Compound, Space group, System, experimental value, Theory, Remark, Result
TaMoIr₃Co₃, Amm2, -, -, MACE-MPA-0 (machine-learned potential), -, shear modulus (Hill average) 132.5 GPa; Young's modulus (Hill average) 344.8 GPa
Fe₂CoNi, P4/mmm, -2.25% biaxial strain in the (001) plane, -, DFT-PBE, -, "density of states within about 0.2 eV of the Fermi level 1.247 states/eV per atom; mean Fermi velocity 2.379 10⁵ m/s; spin polarisation near the Fermi level -74.84 %; largest spin moment on one atom 2.763 μB; energy relative to the unstrained cell 2.454 meV/atom; mean in-plane stress, positive in tension -1.494 GPa"
BiSbTe₃, -, 2D slab, -, DFT-HSE06, -, computed band gap 1.2 eV
KInHf₂O₆, P4/mmm, -, -, DFT-PBE, -, computed smallest direct gap 0.430 eV
B2 MgTl, Pm-3m, +1.5% biaxial strain in the (001) plane, -, PET-MAD-S 1.6 (machine-learned potential), -, lowest optical phonon at the zone centre (negative if imaginary) 141.4 cm⁻¹
Zr₂GeSiO₈, I-4, -, -, GW (G0W0@PBE), -, computed smallest direct gap 5.992 eV
Al₆PAs₂Sb₃, P3m1, +2.25% biaxial strain in the (0001) plane, -, DFT (LDA), -, volume 26 Å³/atom
WSbI, P-6m2, at 4.5 GPa, -, DFT (LDA), -, density of states within about 0.2 eV of the Fermi level 0.864 states/eV per atom
Zr4AgCu, C2/m, +0.75% biaxial strain in the (010) plane, -, DFT (LDA), -, computed band gap 0.0 eV
Ca₂ZrTiO₆, P4/mmm, on the lattice of Sr2ZrTiO6, -, rigid-ion Morse (force field), -, shear modulus (Hill average) 88.46 GPa; Young's modulus (Hill average) 221.4 GPa; elastic constant C11 268.8 GPa; elastic constant C12 103.6 GPa; elastic constant C13 71.61 GPa; elastic constant C33 303.8 GPa
Ge₂SiN₄, Cc, -1.5% biaxial strain in the (010) plane, -, optB86b-vdW, doubtful, hole mass (harmonic mean over directions) 1.259 m_e
Zn₃Mn, Pm-3m, -, "Zn3Mn (α): ordered moment = 2.5 μB (for Mn, neutron diffraction)", DFT (LDA), not the ground state, density of states within about 0.2 eV of the Fermi level 0.550 states/eV per atom; mean Fermi velocity 3.898 10⁵ m/s; spin polarisation near the Fermi level 9.64 %; largest spin moment on one atom 2.022 μB
Sc₂PCl₃, P4/mmm, -, -, revPBE, -, formation energy -1.5 eV/atom
SnGeO₂, P4mm, -, -, r2SCAN+rVV10, -, computed band gap 0.7 eV
MnCoAl₂, P4/mmm, -2.4% biaxial strain in the (110) plane, -, optB88-vdW, -, magnetic moment 0.3 μB/atom
Cs2CuGaCl6, P-3m1, -, -, PET-OMAD-S (machine-learned potential), -, volume 26 Å³/atom
Sr₂NiVO₆, P4/mmm, -, -, PET-OMat-S (machine-learned potential), -, elastic constant C44 83.57 GPa; Poisson's ratio (Hill average) 0.244; longitudinal speed of sound in a polycrystal 6.676 km/s; transverse speed of sound in a polycrystal 3.885 km/s; elastic Debye temperature 562.1 K
ZrMo₅N₆, C2/m, +1.6% biaxial strain in the (001) plane, -, PET-OMAD-S (machine-learned potential), -, "energy relative to the unstrained cell 8.470 meV/atom; mean in-plane stress, positive in tension 8.063 GPa"
WMo₂, P-3m1, +1.5% uniaxial strain along [0001], -, PET-OMat-S (machine-learned potential), -, "energy relative to the unstrained cell 3.067 meV/atom; uniaxial stress, positive in tension 4.028 GPa"
wurtzite boron monoarsenide, -, -, BAs (F-43m): density = 5.22 g/cm³, DFT-PBE, -, density 5.114 g/cm³; mean distance to the nearest neighbour 2.079 Å; lattice constant a 3.387 Å; lattice constant c 5.605 Å; shortest distance from B to another atom 2.079 Å
Ge3SiO8, C2/m, -1% uniaxial strain along [001], -, DFT-PBE, -, computed smallest direct gap 1.919 eV
RuSi, Fm-3m, -, -, DFT-PBE, -, volume 15 Å³/atom
InGaBi₂, P4/mmm, +4.5% biaxial strain in the (001) plane, -, DFT-PBE, -, computed band gap 0.0 eV
K₂CuFeBr₆, P4/mmm, -, -, AM05, -, density of states within about 0.2 eV of the Fermi level 0.633 states/eV per atom; spin polarisation near the Fermi level -54.64 %; largest spin moment on one atom 3.477 μB
Sc2BN3, P-3m1, -, -, PET-OMat-S (machine-learned potential), without LO-TO splitting, highest zone-center phonon 731 cm-1
wurtzite InP, P63mc, -, "InP (P63mc): band gap = 1.42 eV (nanostructure, 300 K, photoluminescence)", PBE0, -, computed band gap 2.0 eV
CsCl-type lithium auride, Pm-3m, +3% biaxial strain in the (111) plane, -, DFT-r2SCAN, -, "density of states within about 0.2 eV of the Fermi level 0.214 states/eV per atom; mean Fermi velocity 11.60 10⁵ m/s; mean in-plane stress, positive in tension 3.461 GPa"
MgCdGeSiO₆, R3, -3% biaxial strain in the (0001) plane, -, PBE0@PBE, -, computed band gap 6.0 eV
cooperite (platinous sulfide), -, -, volume = 18.36 Å³/atom (diffraction), PET-OMat-S (machine-learned potential), -, volume 19 Å³/atom
In₃AlN₄, P3m1, -, -, DFT (LDA), -, volume 14 Å³/atom
FeScO3, R32, -, -, rigid-ion Morse (force field), not the ground state; without LO-TO splitting, highest zone-center phonon 815 cm-1
Pb3SSe2, Immm, -, -, DFT-PBEsol, -, formation energy -0.5 eV/atom